Simulation summary

[DFT-r2SCAN] RhFeCr2N (space group Pmm2): volume = 11.8 Å³/atom
[DFT-r2SCAN] KNO3 phase IV: volume = 14.4 Å³/atom [measured: volume = 15.96 Å³/atom (298 K, diffraction)]